Computed values

With r2SCAN meta-GGA, we obtain for α′-AlH3 a computed smallest direct gap of 3.97 eV. In experiments on AlH3 (R-3c), the optical gap is 3.72 eV (powder, UV-vis diffuse reflectance absorption edge).

Calculations on BeGeAsP (Cc) with r2SCAN meta-GGA yield a computed smallest direct gap of 1.38 eV.